Computed values

orthorhombic La2RhNi8Al (space group No. 65), neutral vacant La site, 36-atom supercell, referenced to the pure elements
functional: r2SCAN
formation energy: 4.68 eV

rhombohedral CoSnF6(10-10) slab (space group No. 148), 7.6 Å slab
functional: HSE06
remark: doubtful: it includes the strain energy of another functional's geometry
surface energy: 0.72 J/m2

monoclinic ordered La2Te2.75S0.25 (space group No. 5)
functional: PET-OMat-S+D3(BJ) (machine-learned potential)
shear modulus (Hill average): 14.37 GPa
Young's modulus (Hill average): 37.00 GPa
highest zone-centre vibration of the computed cell: 205.8 cm⁻¹
energy of mixing from La2Te3 and La2S3 in the Fddd structure: 7.074 meV/atom
Poisson's ratio (Hill average): 0.288
longitudinal speed of sound in a polycrystal: 2.968 km/s

monoclinic In5Sn2Bi4 (space group No. 10), neutral vacant Sn site, simulation box of 33 atoms
functional: vdW-DF3-opt2
remark: doubtful
density of states within about 0.4 eV of the Fermi level: 0.494 states/eV per atom

trigonal Ni9Hf4Ti5 (space group No. 157)
functional: MACE-MPA-0 (machine-learned potential)
formation energy: -0.39 eV/atom

orthorhombic CuCNS (space group No. 36)
functional: PBEsol
volume: 16.5 Å³/atom
experiment: CuCNS (Pbca): volume = 16.53 Å³/atom (diffraction)

orthorhombic Y2Co3RhB4C2 (space group No. 21)
functional: SevenNet-0 (machine-learned potential)
transverse speed of sound in a polycrystal: 2.845 km/s
elastic Debye temperature: 427.1 K

trigonal La5ZrZn6Sn6 (space group No. 143), two solute atoms far from each other
functional: MACE-MPA-0 (machine-learned potential)
interaction energy of the pair (negative for attraction): -0.576 eV

tetragonal CaHf2Ir2(100) slab (space group No. 139), 8.8 Å slab
functional: vdW-DF-cx
remark: doubtful
work function: 2.99 eV

Fe9Al8In4 (space group P1)
functional: PET-OMat-S (machine-learned potential)
volume: 14.9 Å³/atom

tetragonal CdSiP2 (cadmium silicon diphosphide) (space group No. 122)
functional: HSE06
shear modulus (Hill average): 43.64 GPa
Young's modulus (Hill average): 111.6 GPa
elastic constant C11: 129.2 GPa
elastic constant C12: 59.55 GPa
elastic constant C13: 66.94 GPa
elastic constant C33: 111.6 GPa

tetragonal Sc2HfGa (space group No. 123)
functional: MS-PBEl
remark: doubtful: it includes the strain energy of another functional's geometry
formation energy: -0.31 eV/atom

trigonal ZrMoS4 (space group No. 164), N atom occupying a S lattice site (site 4 of 4), 1/32 substitution
functional: r2SCAN
density of states within about 0.4 eV of the Fermi level: 0.204 states/eV per atom

hexagonal Ru7B3 (space group No. 186)
functional: HSE06
density of states within about 0.4 eV of the Fermi level: 0.576 states/eV per atom

hexagonal W3P2N (space group No. 190)
functional: SevenNet-l3i5 (machine-learned potential)
formation energy: -0.19 eV/atom

trigonal NbMo2CrN4 (space group No. 156), Ta atom occupying a Nb lattice site, 1/4 substitution
functional: r2SCAN
lattice constant a: 2.823 Å
lattice constant c: 11.24 Å
mean distance from the doped site to its 6 nearest neighbours: 2.232 Å
change in volume per atom: 0.010 %